Calculated properties

[DFT (r2SCAN)] delta-AuSn (P63/mmc): atomic volume = 23.0 Å^3/atom [experimental value: volume = 22.35 Å³/atom (diffraction)]
[DFT (r2SCAN)] omega-phase Ti: atomic volume = 17.0 Å^3/atom [experimental value: Ti (P63/mmc): volume = 17.66 Å³/atom (diffraction)]
[DFT (r2SCAN)] β′-MgAg: atomic volume = 18.0 Å^3/atom [experimental value: volume = 17.64 Å³/atom (diffraction)]
[DFT (PBEsol)] tetragonal RuOsSi2 (ruthenium osmium silicide) (P4/mmm, no. 123): atomic volume = 12.5 Å^3/atom
[DFT (PBEsol)] rock-salt SnTe (Fm-3m), at 6 GPa: atomic volume = 28.1 Å^3/atom [experimental value: SnTe (Fm-3m) at ambient pressure: volume = 31.55 Å³/atom (diffraction)]
[DFT (PBEsol)] TiNiGe half-Heusler: atomic volume = 14.6 Å^3/atom
[GFN1-xTB (tight binding)] zinc blende GaP (F-43m, no. 216), external pressure of 1.5 GPa: atomic volume = 22.1 Å^3/atom [experimental value: GaP (F-43m) at ambient pressure: volume = 20.24 Å³/atom (diffraction)]
[DFT (r2SCAN)] rhombohedral TiSiC2 (R3m, no. 160), (0001)-plane biaxial strain: +0.75%: atomic volume = 11.9 Å^3/atom